Simulation summary

Mn2AlB2 MAB phase, -1.2% axial strain in the [100] direction by DFT-PBE => V/N 9.0 A^3/atom; vs measured: unstrained Mn2AlB2 (Cmmm): volume 9.35 Å³/atom (diffraction)
rutile TiO2 (space group P42/mnm), -1% biaxial strain in the (001) plane by DFT-PBEsol => V/N 10.2 A^3/atom; vs measured: unstrained TiO2 (P42/mnm): volume 10.39 Å³/atom (diffraction)
CdHgSeTe (space group Pmm2), -1% (001) biaxial strain by r2SCAN+rVV10 => V/N 31.7 A^3/atom
GaScCl6 (space group R3) by PBE+D3(BJ) => V/N 24.4 A^3/atom
osbornite (TiN), +3.6% (001) biaxial strain by MEAM (force field) => V/N 10.2 A^3/atom; vs measured: unstrained TiN (Fm-3m): volume 9.49 Å³/atom (diffraction)
BaAl2HfO6 (space group R32) by SevenNet-l3i5 (machine-learned potential) => V/N 11.1 A^3/atom
In3GaN4 (space group Pm), -1.5% (001) biaxial strain by CHGNet 0.3.0+D3(BJ) (machine-learned potential) => V/N 14.3 A^3/atom
YInAl2As4 (space group P4/mmm) by CHGNet 0.3.0 (machine-learned potential) => V/N 22.1 A^3/atom
LaCrTeO6 (space group P312) by MACE-MPA-0 (machine-learned potential) => V/N 13.8 A^3/atom
InGaAl2N4 (space group P3m1) by MACE-MPA-0 (machine-learned potential) => V/N 12.2 A^3/atom
HfGeO4 (space group I41/a) by DFT-PBE => V/N 10.5 A^3/atom; vs measured: volume 10.34 Å³/atom (diffraction)
Ga6N5P (space group Cm) by DFT-PBE => V/N 13.1 A^3/atom
HfZrWMo3 (space group R3m), -3% (0001) biaxial strain by DFT-PBEsol => V/N 17.2 A^3/atom
InGaS2 (space group P-6m2) by r2SCAN+D3(BJ) => V/N 23.9 A^3/atom
TeSO6 (space group R-3), at 1.5 GPa by DFT-PBEsol => V/N 9.5 A^3/atom
TiTa8AlC6 (space group P-6m2), -2% axial strain in the [11-20] direction by DFT-PBE => V/N 13.0 A^3/atom
WMoCo6 (space group P-6m2), +2% axial strain in the [11-20] direction by MACE-MPA-0 (machine-learned potential) => V/N 11.7 A^3/atom
Ga5AlSb6 (space group Cm) by DFT-PBEsol => V/N 28.7 A^3/atom
GaAlO3 (space group R3) by DFT-PBEsol => V/N 9.6 A^3/atom
Rb3GaP2 (space group C2/c) by PET-OMat-S (machine-learned potential) => V/N 42.4 A^3/atom; vs measured: Rb3GaP2 (Pbca): volume 34.77 Å³/atom (diffraction)
Al2NP (space group P3m1) by PET-MAD-S 1.6 (machine-learned potential) => V/N 14.9 A^3/atom
ScGa3N4 (space group P-6m2), at 1.5 GPa by GFN1-xTB (tight binding) (remark: doubtful: it relaxed to a cell whose proportions differ from the given one's by over 8%) => V/N 11.6 A^3/atom
NaPd3 (space group I4/mmm) by PET-OMat-S (machine-learned potential) => V/N 16.2 A^3/atom
Ba2SnTiO6 (space group Amm2), +0.5% uniaxial strain along [001] by DFT-r2SCAN => V/N 13.7 A^3/atom